compound & symmetry & system & experiment & theory & remark & V/N [Å3/atom] \\
\hline
Al₃P₂As & P3̄m1 & - & - & PBEsol & - & 16.7 \\
KLaHf2O6 & Amm2 & at 4 GPa & - & PBEsol & - & 13.3 \\
KRbH₂ & P4/mmm & - & - & PET-OMat-S (machine-learned potential) & - & 21.9 \\
YLuSi2O7 & C2 & -1.6% biaxial strain in the (001) plane & - & PBE & - & 12.9 \\
Li₂SrMgP₂O₈ & P3̄ & - & - & PBE & - & 11.0 \\
luzonite-type AlGa₃As₄ & - & - & - & GFN1-xTB (tight binding) & - & 23.4 \\
RbCl & Pm3̄m & - & RbCl (Fm-3m): volume = 35.63 Å³/atom (diffraction) & PBEsol & - & 29.3 \\
NiAs-type NiBi & P6₃/mmc & - & - & MACE-MPA-0 (machine-learned potential) & - & 19.9 \\
sudovikovite (PtSe₂) & - & - & volume = 20.18 Å³/atom (diffraction) & LDA & doubtful: it relaxed to a cell whose proportions differ from the given one's by over 8% & 19.2 \\
SiGe & R3m & - & - & LDA & - & 20.8 \\
wurtzite ZnO & P6₃mc & uniaxial strain ε = -2% along [0001] & unstrained ZnO (P63mc): volume = 11.90 Å³/atom (293 K, diffraction) & PBE & - & 12.3 \\
cubic CsPbBr₃ & - & - & volume = 40.45 Å³/atom (diffraction) & PBE & - & 43.1 \\
Pb2ZrTaO6 & P4/mmm & at 12 GPa & - & PBEsol & - & 13.0 \\
La₃YO₆ & R3̄ & biaxially strained by -1% in the (0001) plane & - & PBE & - & 17.5 \\
Mg4Zn3O7 & Imm2 & - & - & rigid-ion Morse (force field) & - & 9.3 \\
ZrTiSi₄ & Amm2 & biaxially strained by +0.5% in the (001) plane & - & PBE & - & 15.7 \\